How well do first-principles methods describe L12 YbAl3?

Young's modulus: measured: 174 GPa (polycrystal, hot-pressed, resonant ultrasound spectroscopy) | calculated: PBEsol 156 GPa; r2SCAN 164 GPa
Poisson's ratio: measured: 0.182 (polycrystal, hot-pressed); 0.181 (polycrystal, 97% dense, 295 K, resonant ultrasound spectroscopy) | calculated: r2SCAN 0.14
C44: measured: 86 GPa (cubic AuCu3-type, single crystal, 10 K, inelastic x-ray scattering); 81 GPa (cubic AuCu3-type, single crystal, 300 K, inelastic x-ray scattering) | calculated: r2SCAN 78.1 GPa
Lattice constant a: measured: 4.204 Å (powder); 4.2 Å (AuCu3 type) | calculated: r2SCAN 4.197 Å
C12: measured: 18 GPa (cubic AuCu3-type, single crystal, 300 K, inelastic x-ray scattering) | calculated: r2SCAN 34.3 GPa
C11: measured: 166 GPa (cubic AuCu3-type, single crystal, 300 K, inelastic x-ray scattering); 193 GPa (cubic AuCu3-type, single crystal, 10 K, inelastic x-ray scattering) | calculated: r2SCAN 160 GPa
Transverse speed of sound: measured: 3.67 km/s (polycrystal, 295 K, resonant ultrasound spectroscopy) | calculated: r2SCAN 3.55 km/s
Formation energy: measured: -130 kJ/mol, or -0.3368 eV/atom (formation enthalpy, powder, direct calorimetry); -130 kJ/mol, or -0.337 eV per atom (formation enthalpy, give or take 0.021, by direct calorimetry) | calculated: r2SCAN -0.387 eV/atom; PET-OMat-S (machine-learned potential) -0.4 eV/atom; PBEsol -0.382 eV/atom
Bulk modulus: measured: 65.2 GPa (powder, 295 K, synchrotron X-ray diffraction in a diamond anvil cell to 40 GPa) | calculated: r2SCAN 76.3 GPa; PBEsol 76 GPa
Shear modulus: measured: 73.6 GPa (polycrystal, 295 K, resonant ultrasound spectroscopy) | calculated: PBEsol 68 GPa; r2SCAN 71.7 GPa